Simulation summary

According to DFT-HSE06, BeHgS2 (space group I-42d, #122) has a calculated band gap of 2.49 eV.

According to r2SCAN+U, WTeO6 (space group P21/c, #14) has a calculated least direct gap of 1.91 eV.

At the DFT-r2SCAN level, Ti3HfC3N (space group R3m, #160) shows a density of 7.30 g/cm³, an energy above competing phases of 37 meV/atom, a cohesive energy of 7.25 eV/atom and a states at Fermi level of 0.15 per eV per atom.

At the DFT (LDA) level, the (114) surface of Mg5Ag9 (space group Cm) shows a surface energy of 1.08 J/m².

According to r2SCAN+rVV10, HfGaSe3 (space group C2/m, #12) has a formation energy of -1.17 eV per atom.

At the DFT-r2SCAN level, copper monotelluride (space group F-43m, #216) shows a volume of 24.9 Å³ per atom. Experiment gives CuTe (Pmmn) a volume of 22.45 Å³/atom (diffraction).

According to r2SCAN+rVV10, Zr3AlGe2Te3 (space group P3m1, #156) has a net magnetic moment of 0.00 μB per atom.

According to r2SCAN+rVV10, the UO10Cl2 (001) surface (space group P-1, #2) has a semilocal ionisation energy of 8.90 eV and a semilocal electron affinity of 6.38 eV.

At the DFT-r2SCAN level, V9W3Fe4Sb2 (space group Imm2) (remark: the magnetic order is undecided) shows a net magnetic moment of 0.00 μB per atom.

At the DFT-HSE06 level, Ti3O3N2 (space group Cmcm, #63) shows a calculated least direct gap of 3.46 eV, a density of 3.98 g/cm³ and an energy above competing phases of 52 meV/atom.

At the DFT-r2SCAN level, the Rh5Ge3 (10-11) surface (space group R-3m, #166) shows a work function of 4.66 eV.

At the DFT-r2SCAN level, Ti2HfSiC2 (space group P63/mmc, #194) shows a density of 7.00 g/cm³, an energy above competing phases of 38 meV/atom, a cohesive energy of 6.86 eV/atom and a states at Fermi level of 0.36 per eV per atom.